Computed values

With r2SCAN, we obtain for a Cd dopant on an Al site (Cd_Al) in ordered Al0.25In0.75N in P-43m, No. 215 (substitution level 1/4) a lattice constant a of 4.879 Å, a mean distance from the doped site to its 4 nearest neighbours of 2.243 Å and a change in volume per atom of 2.829 %.
With PBEsol, we obtain for Hf5C2N3 in I4/mmm, No. 139 a formation energy of -1.6 eV per atom.
Calculations on MgAlInTiN4 in P3m1, No. 156 with PBEsol yield a density of 4.666 g/cm³, a mean distance to the nearest neighbour of 2.001 Å, a lattice constant a of 3.412 Å, a lattice constant c of 9.532 Å, a mean distance from In to its 4 nearest neighbours of 2.127 Å and a mean distance from Al to its 4 nearest neighbours of 1.991 Å.
Calculations on a N dopant on a S site (N_S) (site 2 of 6) in TaMo3S6Se2 in Pm, No. 6 (substitution level 1/12) with r2SCAN+D3(BJ) (remark: doubtful) yield a density of states within about 0.4 eV of the Fermi level of 0.209 states/eV per atom.
Calculations on a (010) slab of hafnium orthosilicate (HfSiO4) in Cmmm, No. 65 (slab thickness = 6.6 Å) with PBEsol (remark: doubtful: it includes the strain energy of another functional's geometry) yield a surface energy of 1.2 J/m².
Calculations on the (110) β-cobalt monoaluminide surface (slab thickness = 3.9 Å) with PET-OMat-S (machine-learned potential) yield a surface energy of 2.1 J/m².
Calculations on ordered In0.5Ga0.5Bi in P-4m2, No. 115 with PBEsol yield a volume of 27 Å³ per atom.
With PBE, we obtain for Co3Ru in P6_3/mmc, No. 194 a density of states within about 0.2 eV of the Fermi level of 1.316 states/eV per atom, a spin polarisation near the Fermi level of 25.49 % and a largest spin moment on one atom of 0.948 μB.
Calculations on the (110) MoCrAl surface in I4mm, No. 107 (slab thickness = 10.8 Å) with PBEsol (remark: doubtful) yield a mean distance to the nearest neighbour of 2.470 Å, a distance between the film's outermost nuclei of 9.006 Å and a shortest distance between two atoms of 2.365 Å.
With PBEsol, we obtain for the (10-10) WTiN2 surface in P-3m1, No. 164 (slab thickness = 4.9 Å) a work function of 4.3 eV.
Calculations on V2NbB3 in P-3m1 with r2SCAN yield a formation energy of -0.5 eV per atom.
With PBEsol, we obtain for the (010) monoclinic caustic soda surface in P2_1/m, No. 11 (slab thickness = 5.1 Å) a surface energy of 0.5 J/m².
Calculations on the (100) surface of TaRuO4 in Cmmm (6.4 Å film) with LDA yield a mean distance to the nearest neighbour of 1.903 Å, a distance between the film's outermost nuclei of 5.864 Å and a shortest distance between two atoms of 1.819 Å.
Calculations on ordered W0.5Mo0.5S2 in P-6m2, No. 187 with r2SCAN+D3(BJ) yield a theoretical widest gap near the Fermi level of 0.982 eV and a theoretical gap between filled and empty levels of 0.982 eV. In experiments on W0.5Mo0.5S2 (alloy, P63/mmc), the band gap is 1.4 eV (photoluminescence at ambient conditions).
With PET-OMAD-S (machine-learned potential), we obtain for HfZr2In3C6 in Pm, No. 6 a volume of 13 Å³ per atom.
Calculations on the (11-20) surface of PtPd2Bi3 in R-3c (11.2 Å film) with PBE yield a work function of 4.2 eV.
With PBE+D3(BJ), we obtain for an atomically thin sheet of Sn3ZnO4 in Amm2, No. 38 (thickness of 2 layers) a theoretical smallest direct gap of 1.756 eV.
With PBEsol, we obtain for the (010) surface of PtNiSi2 in Pmc21 (5.9 Å film) (remark: doubtful: it includes the strain energy of another functional's geometry) a surface energy of 2.4 J/m².
With r2SCAN, we obtain for a (110)-cut slab of TaTiRu2 (≈9 Å thick, Ru → Ni substitution at the outermost Ru sites) a density of states within about 0.2 eV of the Fermi level of 0.995 states/eV per atom.
With r2SCAN+D3(BJ), we obtain for the (11-20) LiCuS surface in P6_3/mmc, No. 194 (slab thickness = 7.8 Å) a surface energy of 0.8 J/m².
With optB88-vdW, we obtain for ordered Rb0.5Na0.5 in Pm-3m, No. 221 a volume of 56 Å³ per atom.
With PBEsol, we obtain for ordered Mg0.5Hg0.5O in C2, No. 5 a volume of 14 Å³ per atom.
Calculations on the (11-20) In2AlP2As surface in P3m1, No. 156 (slab thickness = 8.3 Å) with HSE06@PBE yield a theoretical smallest direct gap of 2.006 eV.
With r2SCAN, we obtain for Cu3AsSe4 in I-42m, No. 121 a density of states within about 0.4 eV of the Fermi level of 0.350 states/eV per atom.